Calculated properties

[r²SCAN] Ir3Ru2 (space group C2/c, no. 15): mass per unit volume = 18.58 g/cm^3, energy relative to competing phases = 15 meV/atom, cohesive energy (E_coh) = 6.80 eV/atom, density of states at the Fermi energy = 0.92 per eV per atom
[r²SCAN] Ba2DyCu2CoO7 (space group Pmmm): elongation of the Wulff shape = 1.1, equilibrium morphology flatness = 1.08, Wulff area ratio A_{hkl}/A_total for the dominant form = 22 %, average surface energy γ_avg of the Wulff particle = 0.95 J m⁻², formation energy of a 5 nm nanoparticle = -2.058 eV/atom, equilibrium crystal shape (ECS) sphericity Ψ = 0.95
[HSE] AlZnSbTe (space group R3m, no. 160): calculated VBM–CBM gap = 2.01 eV
[GGA-PBEsol] AlCo4Ge3 (space group R3, no. 146): calculated VBM–CBM gap = 0.00 eV
[r²SCAN] AlReSc (space group Imma, no. 74), (013)-oriented surface: WF = 4.21 eV
[r²SCAN] ZnPt2Sr3 (space group Pnma, no. 62): formation energy per atom = -0.74 eV/atom
[r²SCAN] MgSc2N (space group P63/mmc, no. 194): shear modulus = 39 GPa, modulus of elasticity = 101 GPa
[r²SCAN] V7Ta3Si6 (space group Cm, no. 8): shear modulus = 118 GPa, modulus of elasticity = 298 GPa
[r²SCAN] Cu3SiSe4 (space group I-42m, no. 121): minimum site-exchange energy of two unlike atoms = 1.08 eV
[r²SCAN] Ga3RhLa (space group I4mm, no. 107): mass per unit volume = 7.57 g/cm^3, energy relative to competing phases = 52 meV/atom, cohesive energy (E_coh) = 4.35 eV/atom, density of states at the Fermi energy = 0.57 per eV per atom
[r²SCAN] Hf3Nb2Ga3 (space group P63/mcm): mass per unit volume = 10.52 g/cm^3, energy relative to competing phases = -59 meV/atom, cohesive energy (E_coh) = 5.59 eV/atom, density of states at the Fermi energy = 0.36 per eV per atom
[r²SCAN] CaGeO3 perovskite (space group Pnma): volume = 10.4 Å³ per atom; vs measured: volume 10.32 Å³/atom (diffraction)